We ran r2SCAN+rVV10, without spin-orbit coupling, over all directions on scheelite-type strontium molybdate (I41/a, No. 88) and found that its mean electron mass is 2.88 m_e.
We ran r2SCAN with independent particles and HSE06's gap, at 589 nm on Ba2ZnWO6 (Fm-3m) and found that its birefringence at 589 nm, if that lies below the direct gap is 0.000 and its refractive index at 589 nm, if that lies below the direct gap is 2.18.
When B2 FeCo (Pm-3m, No. 221) is calculated with r2SCAN, at 300 K with vibrations, the volume at 300 K with vibrations by r2SCAN is 11.53 Å³ per atom. In the lab, it shows a volume of 11.66 Å³/atom (diffraction).
When SrFe2P2 (I4/mmm, No. 139) is calculated with r2SCAN+rVV10, the density is 4.97 g/cm³, the energy above competing phases is -83 meV/atom, the cohesive energy is 4.58 eV/atom and the states at Fermi level is 0.14 per eV per atom.
We ran r2SCAN+DMFT at 600 K with a fixed double counting on TaMn2 Laves phase and found that its resistivity's change with a tenth of the assumed scattering rate is 34 %, its paramagnet's power factor at 600 K by DMFT is 0.0 μW/(cm K²) and its paramagnet's electronic thermal conductivity at 600 K by DMFT is 16.3 W/(m K).
When BiInTe (P-3m1) is calculated with r2SCANh, the energy of formation is -0.3 eV/atom.
When the (0001) surface of CaBi2Se4 (R-3m) is calculated with r2SCAN meta-GGA, the surface energy is 0.0 J/m2.
We ran HSE06 hybrid DFT on CeHf3O8 (P1, No. 1) and found that its calculated least direct gap is 3.73 eV.
We ran r2SCAN meta-GGA on SrRu2 (Fd-3m) and found that its net moment is 0.8 μB/atom.
We ran r2SCAN meta-GGA on MnCoCuGe2 (P3m1, No. 156) and found that its energy of formation is -0.1 eV/atom.
When FeSi-type ruthenium monosilicide (P213, No. 198) is calculated with r2SCAN meta-GGA, the density is 8.24 g/cm³, the energy above competing phases is -77 meV/atom and the cohesive energy is 6.13 eV/atom. Measurements on RuSi (P213) find a density of 8.25 g/cm³ (FeSi type).
We ran r2SCAN meta-GGA on the (102) surface of Sc2IrIn (P4/mmm, No. 123) and found that its surface energy is 1.2 J/m2.